First-principles data

Bi3InSn2Se8 (C2/m, monoclinic) / r2SCAN+rVV10 (remark: without LO-TO splitting) / highest zone-center phonon frequency: 186 cm⁻¹
Ca3UO6 (P21/c) / r²SCAN (remark: without LO-TO splitting) / highest zone-center phonon frequency: 723 cm⁻¹
Sc2GeTe4 (C2/m, monoclinic) / r2SCAN+rVV10 (remark: without LO-TO splitting) / highest zone-center phonon frequency: 246 cm⁻¹
NiCN2 (P63/mmc, hexagonal) / r²SCAN (remark: without LO-TO splitting) / highest zone-center phonon frequency: 2142 cm⁻¹ [experimental value: highest zone-centre phonon = 2040 cm⁻¹ (powder, infrared absorption in KBr)]
BaMn2O3 (Immm) / r2SCAN+U (remark: without LO-TO splitting) / highest zone-center phonon frequency: 513 cm⁻¹
CaBiS2F (P4/nmm) / r2SCAN+rVV10 (remark: without LO-TO splitting) / highest zone-center phonon frequency: 397 cm⁻¹
Pr2Be2GeO7 (P-421m) / r²SCAN (remark: without LO-TO splitting) / highest zone-center phonon frequency: 949 cm⁻¹
LaB2O4F (Pbca, orthorhombic) / r²SCAN (remark: without LO-TO splitting) / highest zone-center phonon frequency: 1583 cm⁻¹
CoVS3 (P21/m) / r2SCAN+rVV10 (remark: without LO-TO splitting) / highest zone-center phonon frequency: 413 cm⁻¹
CdZnSeS (P3m1, trigonal) / r²SCAN (remark: without LO-TO splitting) / highest zone-center phonon frequency: 278 cm⁻¹
BaCaAlF7 (P2/c, monoclinic) / r²SCAN (remark: without LO-TO splitting) / highest zone-center phonon frequency: 679 cm⁻¹
O3-KCrO2 / r2SCAN+U (remark: without LO-TO splitting) / highest zone-center phonon frequency: 558 cm⁻¹
Mg3Nb6O11 (P-3m1, trigonal) / r²SCAN (remark: without LO-TO splitting) / highest zone-center phonon frequency: 709 cm⁻¹
Ba5SnS6 (C2/m, monoclinic) / r2SCAN+rVV10 (remark: has imaginary modes; without LO-TO splitting) / highest zone-center phonon frequency: 235 cm⁻¹
BaGe (Cmcm, orthorhombic) / r²SCAN (remark: without LO-TO splitting) / highest zone-center phonon frequency: 187 cm⁻¹
LaCoIrO6 (P312, trigonal) / r2SCAN+U (remark: without LO-TO splitting) / highest zone-center phonon frequency: 740 cm⁻¹
K3FeO3 (C2/m, monoclinic) / r2SCAN+U (remark: without LO-TO splitting) / highest zone-center phonon frequency: 650 cm⁻¹
Ba2TeO5 (C2/c, monoclinic) / r²SCAN (remark: has imaginary modes; without LO-TO splitting) / highest zone-center phonon frequency: 705 cm⁻¹
Ga2S3 (Imm2, orthorhombic) / r²SCAN (remark: without LO-TO splitting) / highest zone-center phonon frequency: 406 cm⁻¹ [experimental value: Ga2S3 (Cc): highest zone-centre phonon = 411 cm⁻¹ (powder, infrared spectroscopy)]
PrIn2Cl5 (Pnma, orthorhombic) / r2SCAN+rVV10 (remark: without LO-TO splitting) / highest zone-center phonon frequency: 247 cm⁻¹
Fr2TlF3 (Cmcm, orthorhombic) / r²SCAN (remark: without LO-TO splitting) / highest zone-center phonon frequency: 295 cm⁻¹
AlRuF6 (R-3, rhombohedral) / r²SCAN (remark: without LO-TO splitting) / highest zone-center phonon frequency: 659 cm⁻¹
AlMo4S8 (F-43m) / r²SCAN (remark: without LO-TO splitting) / highest zone-center phonon frequency: 472 cm⁻¹
Sc2O2S (P63/mmc, hexagonal) / r²SCAN (remark: without LO-TO splitting) / highest zone-center phonon frequency: 623 cm⁻¹
LiSr4Si4N8F (P4nc, tetragonal) / r²SCAN (remark: without LO-TO splitting) / highest zone-center phonon frequency: 1124 cm⁻¹
AgCuZnF6 (P-31c, trigonal) / r²SCAN (remark: without LO-TO splitting) / highest zone-center phonon frequency: 459 cm⁻¹
Hf2ZrNi4As4 (Pm, monoclinic) / r²SCAN (remark: without LO-TO splitting) / highest zone-center phonon frequency: 287 cm⁻¹
MgIn6WO12 (P-1, triclinic) / r2SCAN+U (remark: without LO-TO splitting) / highest zone-center phonon frequency: 696 cm⁻¹
C2H5KN3O3PS2 (P-1, triclinic) / r2SCAN+rVV10 (remark: without LO-TO splitting) / highest zone-center phonon frequency: 3476 cm⁻¹
monoclinic KClO3 / r²SCAN (remark: without LO-TO splitting) / highest zone-center phonon frequency: 988 cm⁻¹ [experimental value: highest zone-centre phonon = 982 cm⁻¹ (Raman)]
BiNiO(AsO4) (P-1, triclinic) / r2SCAN+U (remark: without LO-TO splitting) / highest zone-center phonon frequency: 841 cm⁻¹
YNbO4 (P2/c) / r²SCAN (remark: without LO-TO splitting) / highest zone-center phonon frequency: 805 cm⁻¹ [experimental value: YNbO4 (M fergusonite (monoclinic), C2/c): highest zone-centre phonon = 815 cm⁻¹ (powder, Raman-active modes only, Raman spectroscopy)]